Computed values

Crystal & Symmetry & Case & lab value & Functional & Remark & Result \\
\hline
δ-NbN & - & pressure: 9 GPa & NbN (Fm-3m) at ambient pressure: shear modulus = 165 GPa (Voigt average of elastic constants measured by neutron scattering), C11 = 608 GPa (295 K, neutron scattering), C12 = 134 GPa (295 K, neutron scattering); NbN (cubic, Fm-3m) at ambient pressure: Young's modulus = 360 GPa (298 K) & PBEsol & - & DOS at the Fermi level 0.449 states/eV per atom; average band velocity magnitude at E$_{F}$ 8.827 10⁵ m/s; Voigt–Reuss–Hill shear modulus 161.1 GPa; Hill-averaged Young's modulus 422.7 GPa; C$_{11}$ 818.6 GPa; C$_{12}$ 152.0 GPa \\
fcc Ni & - & - & shear modulus = 77 GPa, Young's modulus = 210 GPa (approximate), C11 = 244 GPa (single crystal, 298 K) & PBE & - & DOS at the Fermi level 1.663 states/eV per atom; average band velocity magnitude at E$_{F}$ 2.965 10⁵ m/s; spin polarization near the Fermi level -79.05 %; Voigt–Reuss–Hill shear modulus 97.98 GPa; Hill-averaged Young's modulus 252.9 GPa; C$_{11}$ 284.1 GPa \\
CdGeS$_{2}$ & I4/mcm, no. 140 & +1.5% uniaxial strain parallel to [001] & - & PBE+D3(BJ) & - & DOS at the Fermi level 0.368 states/eV per atom; E(ε) − E(0) 1.778 meV/atom; uniaxial stress (tension positive) 1.516 GPa \\
hcp Pt & - & - & - & LDA & doubtful & DOS at the Fermi level 1.721 states/eV per atom \\
PtNiCu$_{2}$ & C2/m, no. 12 & - & - & PBE & - & DOS at the Fermi level 0.590 states/eV per atom; average band velocity magnitude at E$_{F}$ 4.593 10⁵ m/s \\
LuAuSn & P6$_{3}$mc, no. 186 & pressure: 1.5 GPa & - & PBEsol & - & DOS at the Fermi level 0.148 states/eV per atom \\
TiW & Cmmm, no. 65 & - & - & PBE & - & DOS at the Fermi level 1.492 states/eV per atom; average band velocity magnitude at E$_{F}$ 3.908 10⁵ m/s \\
Ga2Se2Te & - & sheet & - & PBEsol & - & DOS at the Fermi level 0.278 states/eV per atom \\
ZrTiCu2 & Pmma & - & - & PBE & - & DOS at the Fermi level 1.049 states/eV per atom \\
CaF2-type NiSi$_{2}$ & - & - & - & revPBE & - & DOS at the Fermi level 0.308 states/eV per atom; average band velocity magnitude at E$_{F}$ 7.032 10⁵ m/s; Voigt–Reuss–Hill shear modulus 48.45 GPa; Hill-averaged Young's modulus 130.8 GPa; C$_{11}$ 183.8 GPa; C$_{12}$ 125.4 GPa \\
ZrNb$_{2}$ & Fmmm, no. 69 & - & - & r2SCAN+SOC & - & DOS at the Fermi level 1.522 states/eV per atom; average band velocity magnitude at E$_{F}$ 4.141 10⁵ m/s \\
Ba$_{2}$NbZrO$_{6}$ & P4/mmm, no. 123 & - & - & SCAN & - & DOS at the Fermi level 0.229 states/eV per atom \\
IrNiSi & F-43m, no. 216 & - & - & r2SCAN & - & DOS at the Fermi level 0.749 states/eV per atom; average band velocity magnitude at E$_{F}$ 3.923 10⁵ m/s \\
FeRu$_{3}$Zn$_{2}$Pb$_{2}$ & I4mm, no. 107 & - & - & LDA & - & DOS at the Fermi level 0.943 states/eV per atom; spin polarization near the Fermi level -50.19 %; maximum atom-resolved spin moment 2.419 μ_B \\
Ta$_{3}$Pt$_{3}$Ge$_{2}$Si & P-6, no. 174 & cell parameters taken from Ta$_{3}$Co$_{3}$Ge$_{2}$Si & - & PBEsol & - & DOS at the Fermi level 0.667 states/eV per atom \\
TaWCN & Cm & - & - & LAK & - & DOS at the Fermi level 0.070 states/eV per atom \\
FeCoNi & I4mm & - & - & PBEsol & - & DOS at the Fermi level 1.254 states/eV per atom; average band velocity magnitude at E$_{F}$ 2.442 10⁵ m/s; spin polarization near the Fermi level -72.39 %; maximum atom-resolved spin moment 2.618 μ_B \\
Ca$_{2}$TaTiO$_{6}$ & Fm-3m, no. 225 & - & - & PBEsol & - & DOS at the Fermi level 0.203 states/eV per atom \\
Ca$_{2}$TiNbSe$_{6}$ & P-3m1, no. 164 & - & - & r2SCAN & - & DOS at the Fermi level 0.142 states/eV per atom \\
TaIrAl2 & I-4m2 & +2.4% uniaxial strain along [110] & - & PBE & - & DOS at the Fermi level 0.566 states/eV per atom; average band velocity magnitude at E$_{F}$ 3.409 10⁵ m/s \\
TiSiS$_{2}$ & Pmm2, no. 25 & +1.5% strain along [100], no Poisson relaxation & - & PBE+D3(BJ) & - & DOS at the Fermi level 0.189 states/eV per atom; average band velocity magnitude at E$_{F}$ 4.303 10⁵ m/s; E(ε) − E(0) 1.652 meV/atom; uniaxial stress (tension positive) 2.231 GPa \\
orthorhombic NiSi & Pnma, no. 62 & - & - & PBEsol & - & DOS at the Fermi level 0.260 states/eV per atom \\
TiCoCu$_{2}$ & P4mm, no. 99 & +1% (001) biaxial strain & - & r2SCAN & - & DOS at the Fermi level 0.454 states/eV per atom; average band velocity magnitude at E$_{F}$ 3.507 10⁵ m/s \\
PtSi & P4/nmm, no. 129 & - & - & PBE & - & DOS at the Fermi level 0.119 states/eV per atom \\